DFT results

Within r2SCAN meta-GGA, AuCu$_2$GaS$_4$ (I$\bar{4}$2m) ((001) in-plane biaxial strain of -2%) is found to have a power reflection coefficient at 589 nm of 2.541 %, a real part of the complex refractive index at 589 nm of 1.057, an imaginary refractive index (589 nm) of 0.327, a real part of the complex refractive index at 193 nm of 2.136 and an imaginary refractive index (193 nm) of 1.381.

Within r2SCAN+D3(BJ), Ni$_2$Se$_3$S (C2/m) (C2/m ordering, 33% unlike pairs) is found to have an average volume per atom of 17 Å³/atom.

Co$_2$Ni$_3$Si$_{10}$ (Immm) was studied in GFN1-xTB (tight binding), where its average volume per atom equals 14 Å³/atom.

ScMnCl$_5$ (C2/c) was studied in DFT (PBEsol) (remark: doubtful), where its harmonic mean of the directional hole effective masses equals 1.965 m0.

Within DD-PBE0, CuCrO2 (P63/mmc) (spins up-up-down-down) is found to have a computed E$_{gap}$ of 2.6 eV. Experiment gives CuCrO2 (R-3m) a band gap of 3.2 eV.

K$_2$CuC$_2$O$_6$ (Fdd2) (at 3 GPa) was studied in r2SCAN meta-GGA, where its average volume per atom equals 13 Å³/atom. Measurements on K2CuC2O6 (Fdd2) at ambient pressure find a volume of 14.11 Å³/atom (diffraction).

Zr$_2$WAl$_2$ (P4/mbm) was studied in LDA+SOC, where its enthalpy of formation equals -0.2 eV atom⁻¹.

LaYCu2O4 (P-3m1) was studied in DFT (PBEsol) (remark: without LO-TO splitting), where its maximum zone-center phonon frequency (no LO-TO splitting) equals 718 cm-1.

MgV2O6 (P-31m) was studied in r2SCAN meta-GGA, where its crystal density equals 4.060 g/cm³, its average nearest-neighbor distance ⟨d$_{NN}$⟩ equals 1.892 angstrom, its lattice parameter a equals 4.838 angstrom, its unit-cell parameter c equals 4.483 angstrom and its mean distance d$_{avg}$ of the 6 nearest atoms from the Mg site equals 2.111 angstrom.

CoNiAgAl$_3$ (P4mm) was studied in SCAN (remark: doubtful: it includes the strain energy of another functional's geometry), where its total energy minus that of the I4/mmm configuration in which 100% of pairs are unlike equals -34.78 meV per atom.

Within r2SCAN+rVV10, H$_4$CuO$_2$Cl$_2$ (Pmna) (at 7.5 GPa) (remark: doubtful) is found to have an average electron effective mass of 1.70 m0.

Within DFT (PBEsol), Ni$_2$PdSn (Ama2) (at 4 GPa) is found to have an electronic density of states near the Fermi level (within about 0.2 eV) of 0.512 states/eV per atom.

Ta$_2$Pt$_2$AlIn (P$\bar{4}$m2) was studied in DFT-LDA (remark: doubtful), where its average high-frequency dielectric constant equals 22.39 and its static refractive index n(0) averaged over directions equals 4.731.

Within r2SCAN meta-GGA, In$_3$Ga$_2$P$_2$As$_3$ (Cm) is found to have an average volume per atom of 25 Å³/atom.

Within TM, In2Al4P3Sb3 (P3m1) is found to have an average volume per atom of 26 Å³/atom.

Na$_2$AlGaSSe$_3$ (P1) was studied in HSE06 hybrid DFT, where its average electron effective mass equals 0.25 m0.

Within r2SCAN meta-GGA, In$_4$AlP$_3$Sb$_2$ (Imm2) (at 2 GPa) is found to have an average volume per atom of 27 Å³/atom.

Cd$_3$ZnTe$_4$ (C2/m) was studied in r2SCAN meta-GGA, where its lattice parameter a equals 14.15 angstrom, its lattice parameter b equals 4.284 angstrom, its unit-cell parameter c equals 7.447 angstrom, its crystal density equals 6.852 g/cm³, its average nearest-neighbor distance ⟨d$_{NN}$⟩ equals 2.821 angstrom and its β (conventional cell) equals 101.4 degrees.

Mn$_3$Ga (P6$_3$/mmc) (at 4 GPa) was studied in DFT (PBEsol) (remark: not the ground state), where its lattice parameter a equals 5.032 angstrom, its unit-cell parameter c equals 4.067 angstrom, its crystal density equals 8.736 g/cm³, its average nearest-neighbor distance ⟨d$_{NN}$⟩ equals 2.439 angstrom, its distance from manganese to the closest atom in its first coordination shell equals 2.413 angstrom and its longest Mn–X distance (X = first-shell neighbor) equals 2.618 angstrom. Measurements on Mn3Ga (D0_19, P63/mmc) find a = 5.31, c = 4.358 Å (sputtered film on Ru (0001)). Measurements on Mn3Ga (tetragonal, I4/mmm) at ambient pressure find a density of 7184 kg/m³ (300 K, from X-ray cell).

Zn$_2$Hg$_3$SSe$_4$ (R3m) was studied in r2SCAN meta-GGA, where its enthalpy of formation equals -0.4 eV atom⁻¹.

SrAuSn$_2$ (Cmcm) was studied in SevenNet-0 (machine-learned potential), where its enthalpy of formation equals -0.6 eV atom⁻¹.

Within DD-RSH-CAM, AgPbOBr (P4/nmm) (at 4 GPa) is found to have a computed E$_{gap}$ of 2.2 eV.

TaNb$_2$WC$_4$ (R$\bar{3}$m) (R$\bar{3}$m ordering, 20% unlike pairs) was studied in r2SCAN+D3(BJ), where its electronic density of states near the Fermi level (within about 0.4 eV) equals 0.359 states/eV per atom and its total energy minus that of the R3m configuration in which 20% of pairs are unlike equals 2.470 meV per atom.

AlO (Imm2) ((010) in-plane biaxial strain of -1%) was studied in TASK, where its harmonic mean of the directional hole effective masses equals 1.143 m0.

Within r2SCAN meta-GGA, BeFe2Si (P4/mmm) is found to have an electronic density of states near the Fermi level (within about 0.2 eV) of 0.731 states/eV per atom, a mean magnitude of the group velocity on the Fermi surface of 3.580 10⁵ m/s, a spin polarization near the Fermi level of -72.46 %, a maximum atom-resolved spin moment of 0.739 μ_B, a ν$_{VRH}$ of 0.277 and an aggregate compressional wave velocity V$_P$ of 7.817 km s⁻¹.

C$_{14}$H$_{12}$CoN$_2$O$_{10}$ (P$\bar{1}$) was studied in r2SCAN+rVV10, where its maximum atom-resolved spin moment equals 2.671 μ_B.

Within PET-OMat-S (machine-learned potential), Ni$_2$Si (Fm$\bar{3}$m) is found to have an enthalpy of formation of -0.4 eV atom⁻¹. In the lab, Ni2Si (anti-PbCl2 type, low-temperature form, Pnma) shows a formation enthalpy of -132 kJ/mol (298 K).

Ru$_7$Co (Fm$\bar{3}$m) ((001) in-plane biaxial strain of +1.6%) was studied in TASK, where its electronic density of states near the Fermi level (within about 0.2 eV) equals 1.028 states/eV per atom.

C$_4$H$_5$BrClN$_3$ (P$\bar{1}$) (at 1.5 GPa) was studied in DFT-LDA (remark: doubtful), where its average electron effective mass equals 3.88 m0.

Within HSE06 hybrid DFT, AgGaClBr$_3$ (P1) (remark: doubtful: it includes the strain energy of another functional's geometry) is found to have an enthalpy of formation of -0.9 eV atom⁻¹.

Co$_5$Fe$_3$ (Pmmm) was studied in PET-OMat-S (machine-learned potential), where its arithmetic mean of the Voigt and Reuss shear moduli equals 56.35 GPa, its Young's modulus (Voigt–Reuss–Hill average) equals 152.5 GPa, its ν$_{VRH}$ equals 0.353, its aggregate compressional wave velocity V$_P$ equals 5.416 km s⁻¹, its polycrystalline transverse sound velocity equals 2.581 km s⁻¹ and its Debye temperature Θ$_D$ from the average sound velocity equals 384.7 K.

Ba$_2$Mg$_4$GaSn$_3$ (P$\bar{4}$m2) (ε = +1.5% along [001], all other strain components zero) was studied in optB88-vdW, where its electronic density of states near the Fermi level (within about 0.2 eV) equals 0.371 states/eV per atom.